Calculated properties

MgY2O4 (I4/mmm)
functional: HSE06@PBE
theoretical band gap: 4.82 eV

Ge<sub>5</sub>SiN<sub>8</sub> (F-43m), (111)-plane biaxial strain: +2%
functional: DFT-PBE
effective mass of electrons: 0.34 m0

Hf2Ti5N7 (C2/m), C2/m order with 52% unlike pairs
functional: PET-OMat-S (machine-learned potential)
incompressibility: 255 GPa

TiSn3S4Te4 (C2/m), +5.4% shear strain between [100] and [010]
functional: MACE-MPA-0 (machine-learned potential)
strain energy E<sub>s</sub>: 3.407 meV atom⁻¹
shear stress: 0.701 GPa

copper chromium disulfide (R3m), (0001)-plane biaxial strain: -1%
functional: DFT-PBEsol
unit-cell parameter a: 3.428 angstrom
unit-cell edge length c: 18.25 angstrom
D<sub>calc</sub>: 4.818 g/cm³
average distance from each atom to its closest neighbor: 2.256 angstrom
shortest center-to-vertex distance in the S coordination polyhedron: 2.178 angstrom
maximum first-shell S–neighbour separation r<sub>max</sub>: 2.445 angstrom
experimental value: unstrained CuCrS2 (R3m): a = 3.473, c = 18.616 Å (4 K, diffraction)

CuAlTe2 (P3m1), -1% biaxial strain in the (0001) plane
functional: PET-MAD-S 1.6+D3(BJ) (machine-learned potential)
average volume per atom: 26.7 A^3/atom

FeCu<sub>2</sub>SiTe<sub>4</sub> (Fmm2), (001)-plane biaxial strain: +1.6%
functional: DFT-PBEsol
unit-cell parameter a: 8.442 angstrom
b-axis length: 8.468 angstrom
unit-cell edge length c: 11.49 angstrom
D<sub>calc</sub>: 5.836 g/cm³
average distance from each atom to its closest neighbor: 2.545 angstrom
shortest center-to-vertex distance in the Cu coordination polyhedron: 2.535 angstrom

La-123 (LaBCO), (001)-plane biaxial strain: +3%
functional: DFT-PBE
unit-cell parameter a: 4.030 angstrom
b-axis length: 4.104 angstrom
unit-cell edge length c: 11.64 angstrom
D<sub>calc</sub>: 6.177 g/cm³
average distance from each atom to its closest neighbor: 2.171 angstrom
shortest center-to-vertex distance in the Cu coordination polyhedron: 1.863 angstrom
experimental value: Ba2LaCu3O7 (La-123 structure, Pmmm): a = 3.923, c = 11.782 Å (X-ray diffraction, on the paper's own axes)

rock-salt ScN (Fm-3m), +2.4% uniaxial strain along [110]
functional: DFT-PBEsol
average volume per atom: 11.3 A^3/atom
experimental value: unstrained ScN (Fm-3m): volume = 10.94 Å³/atom (diffraction)

PbNi<sub>4</sub>O<sub>8</sub> (R-3m)
functional: PBE+U
formation energy from the elements: -0.95 eV/atom

VNb<sub>2</sub>Ta<sub>2</sub>N<sub>5</sub> (C2/m)
functional: DFT-PBEsol
shortest center-to-vertex distance in the Ta coordination polyhedron: 2.108 angstrom
maximum first-shell Ta–neighbour separation r<sub>max</sub>: 2.183 angstrom

ScInN2 (P3m1)
functional: PET-MAD-S 1.6 (machine-learned potential)
remark: without LO-TO splitting
top zone-centre optical mode: 556 cm^-1

GaIn<sub>3</sub>P<sub>4</sub> (P3m1), [1-100] axis strained by +2%, remaining dimensions unchanged
functional: DFT-r2SCAN
strain energy E<sub>s</sub>: 3.654 meV atom⁻¹
uniaxial stress (+ tensile, − compressive): 2.403 GPa

Hg<sub>2</sub>MnS<sub>3</sub> (I-4m2), (100)-plane biaxial strain: +1.5%
functional: DFT-PBEsol
largest atomic spin magnetic moment: 3.818 Bohr magnetons
strain energy E<sub>s</sub>: 2.664 meV atom⁻¹
average of the two in-plane principal stresses (tension taken as positive): 1.236 GPa

Al<sub>2</sub>NiCo (Cmcm), (001)-plane biaxial strain: +2%
functional: DFT (LDA)
theoretical band gap: 0.00 eV

ditantalum pentoxide (Pmmn), +2.25% biaxial strain in (001), no Poisson relaxation
functional: DFT-HSE06
remark: doubtful: it includes the strain energy of another functional's geometry
strain energy E<sub>s</sub>: 25.83 meV atom⁻¹